Computed values

InAl3Y2N6 (P1, no. 1); PET-OMAD-S (machine-learned potential) (remark: without LO-TO splitting); highest zone-center phonon: 667 cm⁻¹
MnSi6 (Cmcm, no. 63), lattice fixed to that of MnAl6; optB86b-vdW; magnetic moment: 0.19 μB per atom
carbon dioxide (Pnma, no. 62), under an applied pressure of 1 GPa; rVV10 (remark: without LO-TO splitting); highest zone-center phonon: 2326 cm⁻¹; vs measured: CO2 (alpha-CO2 (cubic), Pa-3): highest zone-centre phonon = 2344 cm⁻¹ (film, 65 K, infrared transmission spectroscopy)
Co3Ir3W2 (P-6m2, no. 187); MS2; magnetic moment: 0.47 μB per atom
Sn4CuCo2Ni (C2/m, no. 12); DFT (r2SCAN); volume: 17.2 Å³ per atom
Ti4Si3O (Cmmm, no. 65); HSE12s; volume: 14.8 Å³ per atom
PdHf2Cr (Fm-3m, no. 225); PET-OMat-S (machine-learned potential); lowest optical phonon at the zone centre (negative if imaginary): 135.8 cm⁻¹
L12 Fe3Ge; DFT (PBEsol); density of states within about 0.2 eV of the Fermi level: 0.771 states/eV per atom; mean Fermi velocity: 2.393 10⁵ m/s; spin polarisation near the Fermi level: -65.52 %; largest spin moment on one atom: 2.107 μB; vs measured: ordered moment = 2.2 μB (for Fe, by magnetisation measurements)